{"formula": "Na₂CrGe₈Te₁₁", "sg": "P1", "xc": "DFT (r2SCAN)", "bulk modulus [GPa]": 27}
{"formula": "AgNiO₂", "sg": "P2₁/m", "xc": "DFT (r2SCAN)", "share of the equilibrium shape on its main form of face [%]": 67}
{"formula": "ZnFe₂O₄", "sg": "P2₁/m", "xc": "r2SCAN+U", "formation energy [eV/atom]": -1.6, "experiment": "ZnFe2O4 (Fd-3m): formation enthalpy = -1172 kJ/mol (298 K, Barin's thermochemical tables)"}
{"formula": "Cs2Dy2SeS3", "sg": "R-3m", "xc": "r2SCAN+rVV10", "shear modulus [GPa]": 28, "Young's modulus [GPa]": 70}
{"formula": "CaTaSbO₆", "sg": "Pna2₁", "xc": "DFT (r2SCAN)", "net magnetic moment [μB/atom]": 0.0}
{"formula": "Rb₂Nb₂₅Sb₆Te₄I₂", "sg": "P4̄m2", "xc": "r2SCAN+rVV10", "density [g/cm³]": 7.32, "cohesive energy [eV/atom]": 5.59, "states at Fermi level [per eV per atom]": 0.456}
{"formula": "Hf₅Ge₂Si₃O₂₀", "sg": "I4̄", "xc": "DFT (r2SCAN)", "density [g/cm³]": 7.18, "energy above competing phases [meV/atom]": 14, "cohesive energy [eV/atom]": 6.87}
{"formula": "ScTiN2", "sg": "I41/amd", "xc": "DFT (r2SCAN)", "density [g/cm³]": 4.86, "energy above competing phases [meV/atom]": 26, "cohesive energy [eV/atom]": 6.61, "states at Fermi level [per eV per atom]": 0.33}
{"formula": "WSi2P4", "sg": "P21/m", "xc": "DFT (r2SCAN)", "formation energy [eV/atom]": -0.2}
{"formula": "CaLaTaO₄F₂", "sg": "P1̄", "xc": "hybrid DFT (HSE06)", "calculated band gap [eV]": 5.9}
{"formula": "Ti₃CuO", "sg": "Cmcm", "xc": "DFT (r2SCAN)", "volume [Å³/atom]": 13}
{"formula": "Cd2ZnSe2S", "sg": "Cmc21", "xc": "HSE06+D3", "formation energy [eV/atom]": -0.8}